First-principles data

1. MnFe₂Co in Immm: DFT (r2SCAN) density of states within about 0.2 eV of the Fermi energy 0.757 states/eV per atom, average Fermi velocity 3.378 10⁵ m/s, spin polarization near E_F 18.78 %, maximum local spin moment 2.942 Bohr magnetons
2. RhCoAl₂ in P4/mmm: WC density of states within about 0.2 eV of the Fermi energy 0.381 states/eV per atom, average Fermi velocity 3.708 10⁵ m/s
3. SnAl2 in Immm: WC density of states within about 0.2 eV of the Fermi energy 0.452 states/eV per atom, average Fermi velocity 13.88 10⁵ m/s
4. CdSnSeTe in R3m: DFT (PBE) (remark: doubtful) density of states within about 0.2 eV of the Fermi energy 0.146 states/eV per atom
5. WAs in P63mc: RPBE density of states within about 0.2 eV of the Fermi energy 0.964 states/eV per atom
6. rock salt titanium mononitride in Fm3̄m, (001) plane strained biaxially by -1.5%: DFT (LDA) density of states within about 0.2 eV of the Fermi energy 0.379 states/eV per atom, average Fermi velocity 7.623 10⁵ m/s, E(ε) − E(0) 11.29 meV atom⁻¹, ⟨σ_∥⟩ (tension positive) -12.75 GPa
7. MnFePd₃Co₃ in P2/m, (010) plane strained biaxially by +3%: DFT (PBEsol) density of states within about 0.2 eV of the Fermi energy 0.934 states/eV per atom, spin polarization near E_F -52.54 %, maximum local spin moment 3.326 Bohr magnetons, E(ε) − E(0) 11.56 meV atom⁻¹, ⟨σ_∥⟩ (tension positive) 4.417 GPa
8. Ni2MnIn in Fm-3m, -0.8% biaxial strain in the (001) plane: PW91 density of states within about 0.2 eV of the Fermi energy 0.686 states/eV per atom, average Fermi velocity 4.639 10⁵ m/s, spin polarization near E_F -35.83 %, maximum local spin moment 3.585 Bohr magnetons; vs experimental value: unstrained Ni2MnIn (Fm-3m): ordered moment = 3.7 μB (for Mn, 15 K, XMCD)
9. Pd₂Ga in P6̄2m: rSCAN density of states within about 0.2 eV of the Fermi energy 0.438 states/eV per atom
10. Ni2In3 in P-3m1: DFT (PBEsol) density of states within about 0.2 eV of the Fermi energy 0.330 states/eV per atom
11. indium monoselenide in P6₃/mmc: revPBE density of states within about 0.2 eV of the Fermi energy 0.343 states/eV per atom
12. YVSe₂Te₂ in P6̄m2, fixed ScVSe₂Te₂ cell: DFT (LDA) density of states within about 0.2 eV of the Fermi energy 0.688 states/eV per atom, spin polarization near E_F -14.56 %, maximum local spin moment 1.281 Bohr magnetons